Simulation summary

Calculations on Ag5TlSe (P4/nmm) with r2SCAN+rVV10 yield a volume of 20 Å^3/atom.
Calculations on gurimite (Ba3V2O8) with r2SCAN+U yield a volume of 16 Å^3/atom. In experiments on it, the volume is 15.88 Å³/atom (diffraction).
Calculations on HgMo2Te4 (R-3m) with HSE06+D3 yield a volume of 24 Å^3/atom.
With r2SCAN+rVV10, we obtain for LiCu3Bi8Te2 (R3m) a volume of 29 Å^3/atom.
With r2SCANh, we obtain for ZnTiMoO6 (Pbcn) a volume of 11 Å^3/atom.
With rev-vdW-DF2, we obtain for Sc2TiS5 (C2/m) a volume of 21 Å^3/atom.
Calculations on Zr2BeSi2As2 (P-4m2) with GGA-PBEsol yield a volume of 17 Å^3/atom.
Calculations on ErHg2In (Fm-3m) with r²SCAN yield a volume of 23 Å^3/atom.